Formula, Symmetry, Case, Method, Remark, Result, observed
CdI2-type SiS₂, -, -, HSE06+D3(BJ), -, computed minimum direct band gap 2.876 eV, -
SrIn₂O₄, "C2, No. 5", -, hybrid DFT (HSE06), -, computed minimum direct band gap 2.837 eV, "SrIn2O4 (orthorhombic, Pnma): band gap 3.67 eV (powder, diffuse reflectance)"
Ga4AlP2As3, R3m, -3% biaxial strain in the (0001) plane, hybrid DFT (HSE06), -, computed minimum direct band gap 2.030 eV; energy relative to the unstrained structure 24.10 meV per atom; direction-averaged in-plane stress σ_ip (positive for tension) -6.143 GPa, -
Ag2Ga2S3Te, C2, +0.75% biaxial strain in the (010) plane, hybrid DFT (HSE06), -, computed minimum direct band gap 1.890 eV; energy relative to the unstrained structure 0.517 meV per atom; direction-averaged in-plane stress σ_ip (positive for tension) 0.457 GPa, -
NaSbTe₂, "P4mm, No. 99", -, B3LYP, doubtful, computed minimum direct band gap 0.797 eV, "NaSbTe2 (alloy, Fm-3m): band gap 0.47 eV"
MgTe, "P4₂/mnm, No. 136", under an applied pressure of 1 GPa, sX-LDA, -, computed minimum direct band gap 2.757 eV, MgTe (F-43m) at ambient pressure: band gap 3.5 eV (quoted in the Experimental column of Table 1)
AsSeCl, "P3m1, No. 156", under an applied pressure of 1 GPa, DSH, -, computed minimum direct band gap 1.800 eV, -
Rb₃LaF₆, "C2/m, No. 12", -, hybrid DFT (HSE06), -, computed minimum direct band gap 7.810 eV, -